Formula  Symmetry  System  observed  Theory  Remark  Result
Cs2Ba3P4O14  P212121  -  -  revPBE+D3  -  heat of formation -2.60 eV per atom
Al3SrLiN4  P-1  -  -  vdW-DF-cx  -  heat of formation -1.31 eV per atom
beta-MoAg2O4  -  -  -  HSE  the highest polar mode's  TO(Γ) frequency 801 1/cm
PdCs2Se8  I41/acd  -  -  r²SCAN+rVV10  -  calculated bandgap energy 1.37 eV
TiLi2GeO5  P4/nmm  geometry: r2SCAN  -  HSE  on the structure from r²SCAN, of the electrons alone, at long wavelengths  index of refraction 1.82; n_max − n_min 0.0564
rock-salt PbTe  -  -  formation enthalpy -70.71 kJ/mol  HSE  -  heat of formation -0.47 eV per atom
Pb2RbBr5  I4/mcm  -  optical gap 3.42 eV (polarized optical absorption edge)  LAK  -  calculated direct band gap 3.64 eV
2-MnP4  P-1  -  volume 14.61 Å³/atom (diffraction)  r²SCAN  -  V/N 14.5 Å^3/atom
δ-NaAsSe2  -  geometry optimized at the r²SCAN+rVV10 level  NaAsSe2 (Pc): band gap 1.75 eV (powder, optical absorption edge)  TASK  -  calculated bandgap energy 1.67 eV
Cu2MgSiS4  Pmn21  -  -  revPBE  -  heat of formation -0.66 eV per atom
RbAuI3  C2/m  -  volume 40.85 Å³/atom (295 K, diffraction)  PBE+D3  -  V/N 39.6 Å^3/atom
TiOCl  Pmmn  -  a = 3.365 Å (short in-plane axis, on the paper's own axes)  GGA-PBE  -  unit-cell edge length a 3.256 Å; b-axis length 4.023 Å; lattice parameter c 8.614 Å
alpha-MoMnO4  -  -  formation enthalpy -1192 kJ/mol (298 K)  revTPSS  -  heat of formation -1.77 eV per atom
Co2SiO4  Pnma  -  -  vdW-DF3-opt2  in its own antiferromagnetic order  net magnetization 0.00 μB/atom
Heusler GaNbNi2  -  -  a = 5.958 Å (Cu2MnAl type)  HSE06+D3  -  unit-cell edge length a 5.844 Å
Hg3AsS4Br  P63mc  -  -  revPBE+D3  -  V/N 24.1 Å^3/atom
beta-Ge3N4  -  -  -  HSE06+D3  -  V/N 12.1 Å^3/atom
Fe3Y  R-3m  -  saturation moment per atom 1.33 μB (2 K, SQUID magnetometry)  revPBE  -  net magnetization 1.49 μB/atom
IrS2  Pnma  geometry: r2SCAN  optical gap 0.9 eV (298 K)  HISS  -  calculated bandgap energy 1.35 eV
NdPt2  Fd-3m  -  formation enthalpy -293.8 kJ/mol (powder, direct synthesis calorimetry)  revTPSS  -  heat of formation -1.01 eV per atom
Cr2S3O12  R-3  -  formation enthalpy -695.7 kcal/mol (298 K)  RPBE  -  heat of formation -1.32 eV per atom
Ta2ZnO6  P42/mnm  -  Ta2ZnO6 (Pbcn): band gap 4.36 eV  r²SCAN, corrected for spin-orbit coupling  -  calculated direct band gap 3.43 eV
2MC-Sb5O7I  -  -  optical gap 3.3 eV (2MC, single crystal, 298 K, optical absorption edge)  r²SCAN+D4  -  calculated bandgap energy 3.03 eV
alabandite (MnS)  -  geometry: r2SCAN  -  CAM-B3LYP  -  calculated direct band gap 6.33 eV
Mo2N  I41/amd  -  Mo2N (fcc, Fm-3m): Young's modulus 401 GPa (film, nanoindentation)  HSE06+D3  -  isotropic modulus of rigidity 121 GPa; tensile modulus (isotropic) 327 GPa; ν_iso 0.352; elastic constant C11 687 GPa; elastic constant C12 168 GPa; elastic constant C13 279 GPa
cubic Laves phase Ir2Nd  -  -  volume 18.33 Å³/atom (diffraction)  RPBE  -  V/N 19.3 Å^3/atom
SrMgF4  P21  on the r2SCAN structure  -  DD-RSH-CAM with spin-orbit coupling  -  calculated direct band gap 13.36 eV
1T-ZrS2  P-3m1  -  a = 3.663, c = 5.827 Å (C6)  OFR2  -  unit-cell edge length a 3.658 Å; lattice parameter c 5.976 Å
Nb2CuTl3Se12  P21/c  -  -  optB88-vdW  -  heat of formation -0.46 eV per atom
TiOBr  Pmmn  -  -  HSE  -  spin contribution to the Ti magnetic moment 0.68 μB
InZr2C MAX phase  P63/mmc  -  -  GGA-PBEsol  -  elastic constant C33 232 GPa; elastic constant C44 78.6 GPa; elastic constant C66 99.2 GPa
cubic Sc2O3  Ia-3  -  refractive index 1.994 (at 589 nm)  GGA-PBE  of the electrons alone, at long wavelengths  index of refraction 2.14; n_max − n_min 0.000